DFT (PBEsol) run on Te₅Se (C2) finished: average volume per atom = 31 Å³ per atom
PET-OMat-S (machine-learned potential) run on Pt₂PbO₄ (P1̄), tin-on-platinum substitution (site 3 of 4), 1 out of 8 finished: ΔE_sub = -0.9 eV
GFN1-xTB (tight binding) run on Ga4As3P (P-43m) finished: GH = 29.39 GPa, aggregate Young's modulus Y (VRH) = 75.92 GPa, mixing energy relative to GaP and GaAs in the F4̄3m structure = -14.63 meV atom⁻¹, Poisson's ratio νH in the Hill approximation = 0.291, empirically estimated Vickers hardness = 4.438 GPa, isotropic aggregate VP = 4.609 km/s
HSE06 hybrid DFT run on In₃GaP₄ (Amm2) finished: calculated largest spacing between adjacent energy levels near the Fermi level = 1.418 eV, calculated HOMO-LUMO gap = 1.418 eV; vs observed: In0.75Ga0.25P (P63mc): band gap 1.6 eV (nanostructure, 10 K, photoluminescence assigned to band-to-band emission)
HSE06 hybrid DFT run on MgTaNbO₆(100) (P4̄2₁m), 9.5 Å thick layer finished: ionization energy = 9.1 eV
PET-OMat-S (machine-learned potential) run on ZrTaCN (R3m), (11-20) surface, 4.8 Å film finished: surface formation energy = 2.7 J/m^2
DFT (PBE) run on NiZn, thin (110)-oriented layer, thickness ≈ 8 Å, Fe substituted for the outermost Zn finished: average nearest-neighbor distance = 2.469 Å, z_max − z_min of the atomic positions = 5.809 Å, first-neighbor distance from a substitutional site to the film's host atoms = 2.476 Å
r2SCAN meta-GGA run on In2Ga9GeAs12 (Cm), close pair finished: E(pair) − E(isolated defects) = -0.008 eV
HSE06 hybrid DFT run on Si₅C₃Ge₂(100) (C2), 15.3 Å thick layer (remark: doubtful: the cells may differ in a second way, such as a distortion that only some of them made, so their differences needn't come from the stated change) finished: calculated bandgap energy = 0.9 eV
PBE+D3(BJ) run on HfTe₂ (P3̄m1), atomically thin sheet, 1L nanosheet finished: average nearest-neighbor distance = 2.882 Å, z_max − z_min of the atomic positions = 3.590 Å, cell parameter a = 3.905 Å
r2SCAN meta-GGA run on AlPb₂TaO₆ (Pmm2), fluorine-on-oxygen substitution (site 4 of 5), 8.33% F doping (remark: doubtful) finished: total spin magnetic moment of the cell = 0.117 Bohr magnetons, highest spin moment of any atom = 0.024 Bohr magnetons
DFT (PBEsol) run on HfTi₂Nb₃C₃N₃ (Cm) finished: average DOS within approximately ±0.4 eV of the Fermi level = 0.322 states/eV per atom
r²SCAN+D3(BJ) run on SnGe2Si3N8 (C2), neutral Ge vacancy, 28-atom cell finished: total spin magnetic moment of the cell = 4 Bohr magnetons, highest spin moment of any atom = 0.567 Bohr magnetons
PET-OMat-S (machine-learned potential) run on Tl₂WCl₆(110) (Fm3̄m), 7.1 Å thick layer finished: surface formation energy = 0.0 J/m^2
DFT (PBEsol) run on Sn₃H, atomically thin sheet finished: E_vac − EF = 4.5 eV
DFT (PBE) run on LiSrSbS₃ (P2₁/c), nickel-on-lithium substitution, 1 out of 4 finished: calculated largest spacing between adjacent energy levels near the Fermi level = 0.287 eV, calculated HOMO-LUMO gap = 0.183 eV
r²SCAN+rVV10 run on Sc₄Y₃N₇ (C2/m), neutral yttrium vacancy (site 2 of 2), 42 atoms per supercell, pure elements as reference finished: E_form = 9.2 eV
HSE06 hybrid DFT run on diamond cubic Si (Fd-3m), (001) surface, 5.4 Å film, hydrogen-capped finished: ionization energy = 5.9 eV
RPBE run on Ga₂SeS, atomically thin sheet (remark: doubtful) finished: CBM depth below vacuum = 3.8 eV
HSE06 hybrid DFT run on ScInAlN₃ (P3̄m1) finished: calculated largest spacing between adjacent energy levels near the Fermi level = 2.873 eV, calculated HOMO-LUMO gap = 2.873 eV
MACE-MPA-0+D3(BJ) (machine-learned potential) run on Al₄As₃PO₁₆ (I4̄) finished: average volume per atom = 16 Å³ per atom
rev-vdW-DF2 run on LiCuIn2F8 (C2/m) (remark: doubtful) finished: elastic Debye temperature θD = 259.4 K
MACE-MPA-0 (machine-learned potential) run on Hf2AuCuSi4 (P-4m2), Ag substituting for Cu, 1 in 4 finished: ΔE_sub = 0.8 eV
PET-OMat-S (machine-learned potential) run on In₃AsSbP (Cmc2₁) finished: highest Gamma-point phonon wavenumber of the calculated cell = 253.7 cm^-1